Computed values

At the LDA level, a neutral Ti-on-Al antisite defect (next to 10 Al and 2 Ti) in cubic TiAl7 (Fm-3m) (calculated in a cell of 32 atoms) shows a density of states within about 0.4 eV of the Fermi level of 0.592 states/eV per atom.
According to r2SCAN+D3(BJ), a 2D form of monoclinic ordered Zr0.5Ti0.5Se2 (C2/m) (1 monolayer) has a mean distance to the nearest neighbour of 2.592 Å, a height between the outermost atoms of 3.130 Å, a lattice constant a of 3.679 Å and a lattice constant b of 6.370 Å.
According to GAM, monoclinic SrAl2O4 (C2) has a volume of 14.3 Å³ per atom. Measurements on SrAl2O4 (P21) find a volume of 13.71 Å³/atom (diffraction).
At the MS-PBEl level, the (110) surface of RbClF (I4/mmm) (8.4 Å film) shows a calculated band gap of 3.86 eV.
At the r2SCAN+SOC level, a neutral In-on-Bi antisite defect (site 1 of 2) in hexagonal Ni2InBi (P-6m2) (calculated in a cell of 36 atoms) shows a density of states within about 0.4 eV of the Fermi level of 0.614 states/eV per atom.
According to HSE06+BSE, a sheet of InGa3Se3S (Pm) (1 layer) has a binding energy of the lowest direct exciton of 0.568 eV and an energy of the lowest bright exciton of 2.317 eV.
At the r²SCAN level, a neutral In vacancy (site 3 of 4) in In4Al3P5Sb2 (Cm) (42-atom cell, from the pure elements) shows a formation energy of 2.59 eV.
At the r2SCAN+D3(BJ) level, Pd substituting for Si in SiS2 (P21/c) (1 in 12) (remark: doubtful: the cells may differ in a second way, such as a distortion that only some of them made, so their differences needn't come from the stated change) shows a lattice constant a of 6.260 Å, a lattice constant b of 7.699 Å, a lattice constant c of 5.817 Å, a mean distance from the doped site to its 4 nearest neighbours of 2.325 Å and a change in volume per atom of 0.116 %.
According to HSE06, a neutral Ti vacancy (6-fold site) in hexagonal Ti3PtC2 (P6_3/mmc) (calculated in a cell of 48 atoms) has a density of states within about 0.4 eV of the Fermi level of 0.411 states/eV per atom.
According to LDA, a tetragonal NaLi2AgI4(100) slab (I-42m) (d_slab = 6.6 Å) (remark: doubtful: it includes the strain energy of another functional's geometry) has a surface energy of 0.40 J/m².
According to r²SCAN, a (001) thin film of Y3Ag8 (t_film ≈ 11 Å, surface ∥ parent {210}_cubic) has a work function of 4.00 eV.
According to PET-OMat-S (machine-learned potential), cubic ScIrPtZn (F-43m) has a volume of 15.7 Å³ per atom.